{"formula": "magnesium germanium nitride", "sg": "P3m1", "xc": "PBE+D3(BJ)", "lowest zone-center optical phonon frequency (negative if imaginary) [cm^-1]": 154.7}
{"formula": "Cu3N", "sg": "Pm-3m", "case": "-1.2% uniaxial strain along [001]", "xc": "PET-MAD-S 1.6 (machine-learned potential)", "elastic strain energy [meV/atom]": 1.648, "uniaxial stress (tension positive) [GPa]": -3.321}
{"formula": "Mo2WZrN4", "sg": "P2/m", "case": "pressure: 3 GPa", "xc": "r2SCAN", "longest center-to-vertex distance in the Mo coordination polyhedron [Å]": 2.222, "volume change [%]": -0.878}
{"formula": "ZnMgO2", "sg": "P3m1", "xc": "HSE06", "calculated lowest direct band-gap energy E_dir [eV]": 3.410, "experimental value": "ZnMgO2 (alloy, P63mc): band gap 4.5 eV (film)"}
{"formula": "Al3NP2", "sg": "P3m1", "xc": "r2SCAN", "θD^el [K]": 598.2}
{"formula": "zinc-blende InP", "sg": "F-43m", "case": "+3% biaxial strain in the (001) plane", "xc": "PBE+D3(BJ)", "remark": "without LO-TO splitting", "highest-frequency Γ mode without LO–TO splitting [cm^-1]": 288, "experimental value": "unstrained InP (zinc blende (B3), F-43m): highest zone-centre phonon 306.9 cm⁻¹ (confocal micro-Raman)"}
{"formula": "CsRbSr2Cl6", "sg": "Amm2", "case": "+0.5% biaxial strain in the (001) plane", "xc": "r2SCAN", "calculated electronic band gap [eV]": 5.99}
{"formula": "Ga3InAl2Sb6", "sg": "P31m", "case": "(0001) biaxial strain, ε = +2.4%", "xc": "MACE-MPA-0 (machine-learned potential)", "elastic strain energy [meV/atom]": 10.90, "average in-plane normal stress (+ tensile, − compressive) [GPa]": 2.275}
{"formula": "AlCu2Co", "sg": "Immm", "case": "(001) biaxial strain, ε = +0.75%", "xc": "PBEsol", "longest center-to-vertex distance in the Cu coordination polyhedron [Å]": 2.895, "strain along the (001) plane normal [%]": -0.470}
{"formula": "CsNaPb2Cl6", "sg": "P4/mmm", "xc": "PBEsol", "average volume per atom [A^3/atom]": 35.0}
{"formula": "CdHg2SeTe2", "sg": "P3m1", "xc": "PBEsol", "formation energy from the elements [eV per atom]": -0.23}
{"formula": "MoZrN2", "sg": "P-3m1", "case": "(0001) biaxial strain, ε = +1.5%", "xc": "SevenNet-0 (machine-learned potential)", "average volume per atom [A^3/atom]": 11.2}